Formula  Space group  Case  lab value  Method  Remark  Result
Sr  Fm-3m  -  longitudinal speed of sound 2.7 km/s, transverse speed of sound 1520 m/s, Debye temperature 147 K (compiled low-temperature limit)  BEEF-vdW  -  compressional wave velocity v_p 2.61 km s⁻¹; shear wave velocity 1.50 km s⁻¹; Θ_D 123 K
lacunar spinel GaV4S8  F-43m, #216  -  band gap 0.2 eV (single crystal, 300 K, extrapolation of the optical conductivity edge)  RPBE  -  calculated energy band gap 0.00 eV
Bi2WO6  Pca21  -  formation enthalpy -1441 kJ/mol (oxide-melt solution calorimetry)  r2SCAN+rVV10  -  ΔH_f -1.90 eV per atom
cadmium monoantimonide  Pbca, #61  -  formation enthalpy -15.1 kJ/mol (298 K)  PBEsol  -  ΔH_f -0.01 eV per atom
Sn2P2S6  Pc  -  -  revPBE+D3  -  ΔH_f -0.42 eV per atom
Na2In2SiS6  Cc, #9  at the r²SCAN equilibrium geometry  band gap 3.27 eV (monoclinic)  HSE06 with spin-orbit coupling  -  calculated smallest valence-to-conduction band separation at the same k-point 3.46 eV
Ba2ZnV2O8  P21/c  on the r2SCAN structure  -  r2SCAN0  -  calculated energy band gap 6.20 eV
K2Hg3Sn2S8  Aea2, #41  -  volume 27.20 Å³/atom (293 K, diffraction)  HSE06+D3  -  volume 26.1 Å³/atom
YAu3  Pmmn  -  -  vdW-DF-cx  -  lattice constant a 4.974 Å; b 6.089 Å; lattice constant c 5.092 Å
titanite (calcium titanosilicate)  C2/c, #15  -  -  PBEsol  -  elastic stiffness constant C33 242 GPa; elastic stiffness constant C44 51.9 GPa; elastic stiffness constant C66 66.7 GPa
K2Mn(SO4)2·2H2O  P-1, #2  -  -  r2SCAN+rVV10  in its own antiferromagnetic order  net magnetic moment μ 0.00 μ_B/atom
trinickel disulphide  R32, #155  -  formation enthalpy -47.5 kcal/mol (298 K, H2-H2S equilibrium)  r2SCAN-L  -  ΔH_f -0.38 eV per atom
phenakite-type dilithium tetrafluoroberyllate  -  -  formation enthalpy -2274 kJ/mol (298 K)  BLYP  -  ΔH_f -3.31 eV per atom
NaInTe2  I4/mcm, #140  -  volume 31.53 Å³/atom (diffraction)  AM05  -  volume 30.9 Å³/atom
Heusler Ni2VSn  Fm-3m, #225  -  -  AM05  in its own antiferromagnetic order  net magnetic moment μ 0.00 μ_B/atom
full-Heusler Co2FeSi  -  -  saturation moment per atom 1.49 μB  optB86b-vdW  -  net magnetic moment μ 1.35 μ_B/atom
Cs2Hg3I8  Cm, #8  -  -  r2SCAN0  -  calculated energy band gap 3.66 eV
foordite (tin niobate)  -  -  -  revPBE  -  ΔH_f -2.22 eV per atom
Mg3Al2Si3O12  Ia-3d, #230  -  -  B3LYP  the highest polar mode's  ν_TO(Γ) 962 cm-1
GdSi  Pnma  -  a = 7.973, b = 3.858, c = 5.753 Å (diffraction, on the paper's own axes)  B3LYP  -  lattice constant a 8.090 Å; b 3.908 Å; lattice constant c 5.819 Å
Cu2MnIn  Fm-3m  -  volume 15.02 Å³/atom (diffraction)  BLYP  -  volume 15.8 Å³/atom
alpha-moly disilicide  I4/mmm, #139  -  formation enthalpy -131 kJ/mol, or -0.454 eV/atom (298 K, thermochemical tables)  PET-OMATPES (a learned potential that was trained on r2SCAN), at its own relaxed structure and not DFT's  -  ΔH_f -0.46 eV per atom
VOCl  Pmmn  -  -  RPBE  it relaxed far from the starting structure  net magnetic moment μ 0.67 μ_B/atom
Ni3V2O8  Cmce  -  volume 10.70 Å³/atom (299 K, diffraction)  optB88-vdW  -  volume 10.7 Å³/atom
langasite-type calcium tantalum gallium silicate  -  -  a = 8.098, c = 4.977 Å (single crystal, 100 K, single-crystal X-ray diffraction)  optB86b-vdW  -  lattice constant a 8.118 Å; lattice constant c 4.996 Å
pseudo-hollandite TlCr5Se8  -  -  volume 20.76 Å³/atom (diffraction)  LAK  -  volume 22.9 Å³/atom
Sc3CrO6  R-3, #148  -  -  r2SCAN  with HSE06's ε∞  maximum phonon frequency at Γ with the non-analytical term correction 756 cm-1
chromic sulphate  R-3, #148  -  -  vdW-DF2  -  calculated smallest valence-to-conduction band separation at the same k-point 2.00 eV
manganese selenophosphate  R-3, #148  structure relaxed with r2SCAN+rVV10  optical gap 2.27 eV (at an unstated temperature, by optical absorption)  G0W0 from r2SCAN+U with spin-orbit coupling  -  calculated energy band gap 2.89 eV
K3B6O10Cl  R3m  on the r2SCAN structure  -  QSGW with the vertex  -  calculated smallest valence-to-conduction band separation at the same k-point 9.87 eV
rock salt titanium(III) nitride  Fm-3m, #225  -  -  HSE06  -  net magnetic moment μ 0.00 μ_B/atom
zircon-type lutetium vanadate  I41/amd, #141  -  volume 12.80 Å³/atom (298 K, diffraction)  SCAN  -  volume 12.7 Å³/atom